We ran LDA on H3PO4 (space group P21/c) and found that its theoretical band gap is 6.04 eV.
When CrF2 (chromium(II) fluoride) (space group P2_1/c) is calculated with r2SCAN+D3 (remark: D3 may have made this false), the volume is 12.8 Å³/atom. Measurements on it find a volume of 12.96 Å³/atom (diffraction).
When cubic spinel cadmium chromite is calculated with PBE+U, the electronic permittivity is 5.44. In the lab, it shows an electronic permittivity of 4.6 (cubic spinel, single crystal, infrared reflectivity fit).
When HoIr2 (space group Fd-3m) is calculated with r2SCAN+D3, the lattice constant a is 7.477 Å. In the lab, HoIr2 (Fd-3m) shows a = 7.49 Å (diffraction).
We ran HSE06 on BaGa4Se7 (BGSe) (space group Pc) and found that its volume is 27.2 Å³/atom. Measurements on BaGa4Se7 (Pc) find a volume of 26.01 Å³/atom (93 K, diffraction).
When Fe3Si (space group Fm-3m) is calculated with PBEsol, the bulk modulus is 218 GPa.
When EuIrGe3 (space group I4mm) is calculated with r2SCAN, Reuss's bound at 300 K, the bulk modulus is 98 GPa. In experiments on it, the bulk modulus is 100 GPa (powder, 295 K, synchrotron XRD to 38 GPa in neon).
We ran vdW-DF-cx on AlOCl (aluminum oxychloride) (space group Pmmn) and found that its theoretical least direct gap is 6.03 eV.
We ran PBE0 on SrSn2Se4 (space group Fdd2) (on the r2SCAN+rVV10 structure) (remark: it relaxed far from the starting structure) and found that its theoretical band gap is 2.52 eV.
We ran PBEsol on α-cadmium phosphide (space group P4_2/nmc) and found that its volume is 23.1 Å³/atom. In the lab, Cd3P2 (Pn-3m) shows a volume of 22.25 Å³/atom (diffraction).
We ran r2SCAN+D3 on orpiment (arsenic trisulfide) (space group P2_1/c) and found that its volume is 23.6 Å³/atom. Experimentally, As2S3 (P21/c) has a volume of 23.38 Å³/atom (diffraction).
When cubic zirconium tungstate (space group P2_13) is calculated with PBE0, the isotropic shear modulus is 34.4 GPa, the isotropic Young's modulus is 92.6 GPa, the isotropic Poisson's ratio is 0.347, the elastic constant C11 is 157 GPa, the elastic constant C12 is 72.2 GPa and the elastic constant C13 is 72.2 GPa. When ZrW2O8 (P213) is measured, the C11 is 161.8 GPa (0 K, resonant ultrasound) and the C12 is 75.5 GPa (0 K, resonant ultrasound).
When α-germanium selenide (space group Pnma) is calculated with r2SCAN0, the lattice constant a is 11.223 Å, the lattice constant b is 3.766 Å and the lattice constant c is 4.654 Å. Experiment gives it a = 4.44, b = 3.86, c = 10.81 Å (orthorhombic layered, on the paper's own axes).
When cubic strontium titanate (space group Pm-3m) is calculated with r2SCAN, the cohesive energy is 6.44 eV per atom.
When Sc2Co (space group I4/mcm) is calculated with rev-vdW-DF2, the lattice constant a is 6.234 Å and the lattice constant c is 5.601 Å. In the lab, it shows a = 6.375, c = 5.616 Å (CuAl2 type).
When sulvanite copper niobium sulfide (space group P-43m) (structure from r2SCAN relaxation) is calculated with PBE0, the theoretical band gap is 3.35 eV.
We ran MACE-MPA-0 (a learned potential that was trained on PBE), at its own relaxed structure and not DFT's on B1 niobium carbide and found that its formation energy is -0.48 eV/atom. In experiments on it, the formation enthalpy is -33.7 kcal/mol (cubic face-centered).
When rutile magnesium fluoride is calculated with rev-vdW-DF2, the formation energy is -3.68 eV/atom. Experiment gives MgF2 (P42/mnm) a formation enthalpy of -1124 kJ/mol (rutile).
We ran SCAN on cubic cesium lead chloride and found that its formation energy is -1.73 eV/atom.
When geikielite (magnesium titanate) is calculated with RPBE, the bulk modulus is 147 GPa. Experiment gives it a bulk modulus of 161 GPa (single crystal, high-pressure single-crystal X-ray diffraction).
When Li2ZnSnSe4 (space group Pc) (structure from r2SCAN relaxation) is calculated with G₀W₀@PBE, the theoretical least direct gap is 2.86 eV. Experiment gives it a band gap of 2.0 eV (monoclinic).
We ran revTPSS on L12 Mn3Ir (space group Pm-3m) and found that its magnetic moment is 0.37 μB/atom.
When BaGa2Si2O8 (space group C2/c) is calculated with LDA, the electronic permittivity is 2.90.
We ran vdW-DF-cx on rocksalt sodium bromide and found that its lattice constant a is 5.983 Å. Measurements on it find a = 5.96 Å (cubic, single crystal).